Calculated properties

Within r2SCAN meta-GGA, MoNiN$_{2}$ (P6$_{3}$/mmc) is found to have a volume of 9.4 Å3/atom.
Sr$_{2}$TlLiO$_{4}$ (I4/mmm) was studied in r2SCAN meta-GGA, where its volume equals 15.2 Å3/atom.
InLi$_{5}$Te$_{4}$ (I$\bar{4}$) was studied in HSEsol, where its volume equals 26.4 Å3/atom.
Within r2SCAN meta-GGA, KTb(SO4)2 (P-3m1) is found to have a volume of 16.2 Å3/atom.
Within r2SCAN+rVV10, HfCs$_{2}$Br$_{4}$F$_{2}$ (I4/mmm) is found to have a volume of 32.3 Å3/atom.
Ca5N6 (C2/m) was studied in r2SCAN meta-GGA, where its volume equals 14.9 Å3/atom.
Ba$_{5}$B$_{3}$O$_{9}$Br (C222$_{1}$) was studied in r2SCAN meta-GGA, where its volume equals 17.5 Å3/atom.
Rh$_{2}$BaSi$_{2}$ (I4/mmm) was studied in DFT (PBE), where its volume equals 20.7 Å3/atom.
PtIn2 (Fm-3m) was studied in r2SCAN meta-GGA, where its volume equals 21.9 Å3/atom. Experimentally, it has a volume of 21.37 Å³/atom (diffraction).
rock-salt cesium fluoride (Fm$\bar{3}$m) was studied in r2SCANh, where its volume equals 27.0 Å3/atom. Measurements on CsF (Fm-3m) find a volume of 27.11 Å³/atom (diffraction).
CaNa$_{2}$O$_{2}$ (Cc) was studied in r2SCAN meta-GGA, where its volume equals 14.8 Å3/atom.
sodium manganese dioxide (P2$_{1}$/c) was studied in r2SCAN+U, where its volume equals 10.6 Å3/atom. In the lab, NaMnO2 (C2/m) shows a volume of 10.70 Å³/atom (diffraction).
Within r2SCAN meta-GGA, half-Heusler SnCoV is found to have a volume of 15.9 Å3/atom.
Within DFT (PBE), YCoC2 (Cc) is found to have a volume of 12.1 Å3/atom.
beryllium telluride (Pnma) was studied in r2SCAN meta-GGA, where its volume equals 26.3 Å3/atom.
Within r2SCAN meta-GGA, Cs2CuO2 (Immm) is found to have a volume of 26.2 Å3/atom. As measured, Cs2CuO2 (I4/mmm) has a volume of 23.03 Å³/atom (diffraction).
Within DFT (PBE), Y$_{3}$Sb (Pm$\bar{3}$m) is found to have a volume of 27.7 Å3/atom.
CuNiO2 (P3121) was studied in r2SCAN meta-GGA, where its volume equals 9.3 Å3/atom.
Within DFT (PBE), Hf2WO7 (C2) is found to have a volume of 12.7 Å3/atom.
MnV2O6 (P21/c) was studied in r2SCAN+U, where its volume equals 10.5 Å3/atom. In experiments on MnV2O6 (C2/m), the volume is 11.39 Å³/atom (diffraction).
AgTl$_{2}$I$_{3}$ (R$\bar{3}$) was studied in HSEsol, where its volume equals 33.8 Å3/atom. As measured, it has a volume of 34.87 Å³/atom (diffraction).
Within r2SCAN+U, VCoK$_{2}$Cl$_{6}$ (R$\bar{3}$) is found to have a volume of 23.7 Å3/atom.
Within r2SCAN meta-GGA, FeTaTiB$_{2}$ (Cmmm) is found to have a volume of 10.8 Å3/atom.
Pt$_{2}$LaSi$_{2}$ (P4/nmm) was studied in r2SCAN meta-GGA, where its volume equals 18.3 Å3/atom.
Within r2SCAN meta-GGA, Al$_{2}$NiCo$_{2}$Fe (P$\bar{3}$m1) is found to have a volume of 11.6 Å3/atom.
SrLi$_{2}$I$_{4}$ (I$\bar{4}$2m) was studied in r2SCAN+rVV10, where its volume equals 34.0 Å3/atom.
Within r2SCAN+rVV10, Tl$_{3}$SbSe$_{3}$ (R3m) is found to have a volume of 30.4 Å3/atom.
Within r2SCAN+rVV10, BiGdSe$_{3}$ (Pnma) is found to have a volume of 27.9 Å3/atom.
Within r2SCAN+rVV10, K3Fe2Te4F (Imm2) is found to have a volume of 29.9 Å3/atom.
rubidium tetrafluoroferrate(III) (Pbcm) was studied in r2SCAN+U, where its volume equals 15.3 Å3/atom. In experiments on it, the volume is 15.30 Å³/atom (diffraction).
Al$_{2}$VO$_{8}$P (Amm2) was studied in r2SCAN+U, where its volume equals 10.2 Å3/atom.
WK$_{2}$Cl$_{4}$ (P4/mmm) was studied in r2SCAN+U, where its volume equals 29.9 Å3/atom.